First-principles data

Compound, Space group, Functional, Remark, V/N [A^3/atom], experimental value
ordered In₀.₅Ga₀.₅N, No. 115, GGA-PBE, -, 13.8, -
Ge₂N₂O, No. 36, GGA-PBEsol, -, 14.0, volume 13.68 Å³/atom (diffraction)
Br₃Cl₃Rb₂Te, No. 42, r²SCAN, -, 33.2, -
O₆SnTi₂, No. 21, GGA-PBEsol, -, 20.9, -
Li4GeO4, Cmcm, vdW-DF, -, 10.5, volume 9.60 Å³/atom (diffraction)
CdMg₂O₆Zn₃, No. 157, GGA-PBE, -, 12.9, -
HfZr2Si3O12, P2, r²SCAN, -, 15.5, -
SnBiSbTe4, R3m, rev-vdW-DF2, -, 33.4, -
HfZrBr7Cl, P1, PBE+D3(BJ), -, 31.8, -
B₂Fe₄MnSi, No. 140, PET-OMat-S (machine-learned potential), -, 9.7, -
AlCoNiTi, No. 99, MACE-MPA-0 (machine-learned potential), -, 12.6, -
Be4SeS3, P-43m, r²SCAN, -, 15.1, -
O₂Ti₃, No. 167, GGA-PBEsol, -, 10.9, -
CdI2-type HfS₂, -, SevenNet-l3i5+D3(BJ) (machine-learned potential), -, 21.6, -
AuBi₂PdSn₆, No. 3, PET-MAD-S 1.6 (machine-learned potential), -, 26.1, -
BiSb₃Se₃Te₃, No. 8, PBE+D3(BJ), -, 29.7, -
InP, -, GGA-PBE, -, 26.3, volume 25.41 Å³/atom (diffraction)
MgZnO2, R-3m, SevenNet-0 (machine-learned potential), -, 9.9, -
B₆Mn₂Ti, No. 166, r2SCAN+rVV10, doubtful, 8.2, -
H₃NO₆Sr₂, No. 189, GGA-PBE, -, 11.7, "volume 11.20 Å³/atom (293 K, diffraction)"
Si4GeC3, P-43m, r²SCAN, -, 12.6, -
2H-SZn, -, r²SCAN, -, 19.6, volume 19.81 Å³/atom (diffraction)
NiSi, Pmmn, r²SCAN, -, 11.3, NiSi (Pnma): volume 12.09 Å³/atom (diffraction)
Cu₃Ir₃Ni₂Pt, No. 157, GGA-PBE, -, 13.2, -